Simulation summary

cubic V2Lu2O7 (Fd-3m, cubic), on the lattice of Lu2Zr2O7 by DFT-HSE06 -> highest spin moment of any atom 1.042 μ_B [measured: unstrained V2Lu2O7 (Fd-3m): ordered moment 0.97 μB (powder, for V, 5 K, SQUID saturation moment per V)]
monoclinic CrNa3H6 (C2/m, monoclinic), -1.5% biaxial strain in the (001) plane by B3LYP -> highest spin moment of any atom 2.043 μ_B, median energy of optical transitions 8.770 eV
tetragonal AlInCoSe4 (I-4, tetragonal) by DFT-PBEsol -> highest spin moment of any atom 2.065 μ_B, m_h* (harmonic average over directions) 0.288 mₑ
tetragonal copper niobate (CuNb2O6) (P4_2/mnm, tetragonal) by DFT-HSE06 -> highest spin moment of any atom 0.789 μ_B
hexagonal FeGaCu2O4 (P-6m2, hexagonal), +2.25% shear strain between [1-100] and [0001] by DFT-HSE06 -> highest spin moment of any atom 4.171 μ_B, E_strained − E_unstrained 0.458 meV per atom, tangential stress 0.584 GPa
trigonal Eu2H3F (P-3m1, trigonal) by M06-SX -> highest spin moment of any atom 6.789 μ_B
TlCrF6 (R-3) by DFT (LDA) -> highest spin moment of any atom 2.341 μ_B, E_MCA (positive: easy axis, negative: easy plane) -0.007 meV per atom, magnetocrystalline anisotropy energy density (positive for an easy axis) -0.088 MJ/m³, m_L (most magnetic element) -0.045 μ_B
tetragonal Co4Si (I4/m, tetragonal), spins 120° spiral by WC -> highest spin moment of any atom 0.002 μ_B, energy referenced to the solution from a parallel initial spin alignment 30.54 meV per Co atom
monoclinic MnAgNaTe2 (Cm, monoclinic) by mBJ -> highest spin moment of any atom 4.172 μ_B
trigonal CrRbSe2O8 (P-3, trigonal), spins parallel by DFT-HSE06 -> highest spin moment of any atom 2.838 μ_B
cubic MnTlBr3 (Pm-3m, cubic), on the lattice of TlMnCl3 by DFT-HSE06 -> highest spin moment of any atom 4.401 μ_B
rhombohedral manganese orthotellurate (Mn3TeO6) (R-3, rhombohedral) by LDA+SOC -> highest spin moment of any atom 4.400 μ_B, magnitude of the largest atomic orbital magnetic moment 0.002 μ_B